Calculated properties

At the GW (G0W0@PBE) level, Ga3P2As (P3m1) ((0001) in-plane biaxial strain of +1.6%, no out-of-plane cell relaxation) shows a theoretical bandgap of 1.56 eV.

According to PBE, Zn3SiO5 (P4/nmm) (+1% (001) biaxial strain) has a V/N of 11.1 Å^3/atom.

According to PBE, MnNiP2S6 (C2) (remark: doubtful) has an average electron effective mass of 1.22 m0.

At the PET-MAD-S 1.6 (machine-learned potential) level, InGa2N2As (Cm) shows a K_0 of 118 GPa.

According to PET-OMAD-S (machine-learned potential), half-Heusler ScPdSb has a Voigt–Reuss–Hill shear modulus of 44.13 GPa, an E_VRH of 115.6 GPa, a second-order elastic constant C11 of 145.9 GPa, a second-order elastic constant C12 of 78.76 GPa, a second-order elastic constant C44 of 52.99 GPa and a Hill-averaged Poisson ratio of 0.310.

According to WC, ilmenite-type manganese metagermanate (at p = 20 GPa) has a magnetic moment per atom of 0.00 μB per atom.

At the mBJ level, CdTiO3 (R3c) (on the lattice of ZnTiO3) shows a theoretical bandgap of 3.43 eV. In experiments on unstrained CdTiO3 (phase not stated), the band gap is 2.8 eV.

According to GFN1-xTB (tight binding), TaW2MoS8 (P-6m2) (remark: without LO-TO splitting) has a highest-frequency Γ mode without LO–TO splitting of 443 cm⁻¹.

At the PET-OMat-S (machine-learned potential) level, Na2TlIn (F-43m) shows a lowest zone-centre optic mode frequency (negative when imaginary) of 63.04 cm⁻¹.

According to PBE+D3(BJ), monoclinic InSe (C2/m) (+1.5% uniaxial strain along [010]) has a V/N of 26.0 Å^3/atom.

At the vdW-DF-cx level, zirconium diselenide (Fm-3m) shows a V/N of 23.7 Å^3/atom.

According to PW91, Cd6SSe5 (C2/m) has a ΔE_f of -0.54 eV atom⁻¹.

According to rev-vdW-DF2, Pb8SSe7 (Amm2) (under uniaxial strain of +2% in the [100] direction, other dimensions fixed) has a uniaxial stress σ (positive in tension) of 2.279 GPa.

At the PBEsol level, YNi (Pm-3m) shows a ΔE_f of -0.36 eV atom⁻¹.

At the PBE level, Cr2PAs (P-6m2) (at 4.5 GPa) shows a V/N of 14.3 Å^3/atom.

At the RPBE level, zinc-blende indium phosphide (-3% (001) biaxial strain) shows a V/N of 26.4 Å^3/atom. In experiments on unstrained InP (F-43m), the volume is 25.41 Å³/atom (diffraction).

According to LDA, B2 MgSc (Pm-3m) (+1% uniaxial strain along [110]) has a V/N of 21.7 Å^3/atom.

According to PBE, MoCrC2 (P-3m1) has a ΔE_f of 0.02 eV atom⁻¹.

According to PET-MAD-S 1.6 (machine-learned potential), BaSb2 (P6/mmm) has a V/N of 36.7 Å^3/atom. Experimentally, BaSb2 (P21/m) has a volume of 35.13 Å³/atom (diffraction).

According to LDA, GeSiO4 (C2) (+1.6% (001) biaxial strain) (remark: doubtful) has a direction-averaged hole mass m_h (harmonic mean) of 3.190 m0.

At the GFN1-xTB (tight binding) level, Co2NiSi6 (P-3m1) (at 8 GPa) shows a V/N of 13.3 Å^3/atom.

According to PBEsol, LiAgGa2S4 (I-42m) (+2.4% (001) biaxial strain) has an out-of-plane strain normal to (001) of -2.707 %.

According to LDA, SiGe7 (Pmm2) has a V/N of 21.5 Å^3/atom.

According to r2SCAN+D3(BJ)-ATM, sulfur (P3_121) has an average electron effective mass of 1.37 m0.